Calculated properties

[HSE06@PBE] Mg2SSe (R3m): calculated smallest direct gap = 3.545 eV
[r²SCAN] tetragonal Li4NH (I4_1/a): volume = 9.6 Å³ per atom [measured: volume 9.79 Å³/atom (293 K, diffraction)]
[LDA] WS2, neutral V_W center in a sheet, 36 atoms per supercell: electron affinity = 5.65 eV
[PBEsol] InGaSSe, Pb_In center in a sheet, 1 out of 9 (remark: doubtful: the moment doesn't fit the electron count, so bands are partly filled on this k-mesh): net spin moment of the cell = 0.500 μB, largest spin moment on one atom = 0.072 μB
[r²SCAN] alpha-PbF2, (010)-oriented surface, thickness t = 3.9 Å: electron affinity = 2.00 eV
[PET-OMat-S (machine-learned potential)] HfTaZr2Ti4Si8 (Cm): volume = 15.9 Å³ per atom
[PBE] IrNiSi2 (Pmc21): volume = 13.4 Å³ per atom
[optB88-vdW] IrPd2NiGe2 (P-4m2), (001) surface, 6.4 Å film: density of states within about 0.2 eV of the Fermi level = 0.663 states/eV per atom
[PBEsol] hexagonal HfNbCN (P-6m2), neutral V_N center, 32-atom simulation cell, with respect to the elemental phases: formation energy = 3.14 eV
[HSE06@PBE] In3Al2As4P (P1): calculated band gap = 1.32 eV
[LDA] Co, (0001) thin film, ca. 10 Å thick, outermost cobalt exchanged for nickel: net magnetic moment = 1.20 μB per atom
[vdW-DF2] trigonal HfSe2 (P-3m1), N_Se center, (0001)-oriented, in-plane biaxial strain of -1.5%, 1 of 18 sites doped (remark: doubtful: it relaxed to a cell whose proportions differ from the given one's by over 8%): calculated widest gap near the Fermi level = 0.411 eV, calculated gap between filled and empty levels = 0.000 eV [measured: undoped HfSe2 (P-3m1): band gap 1.1 eV]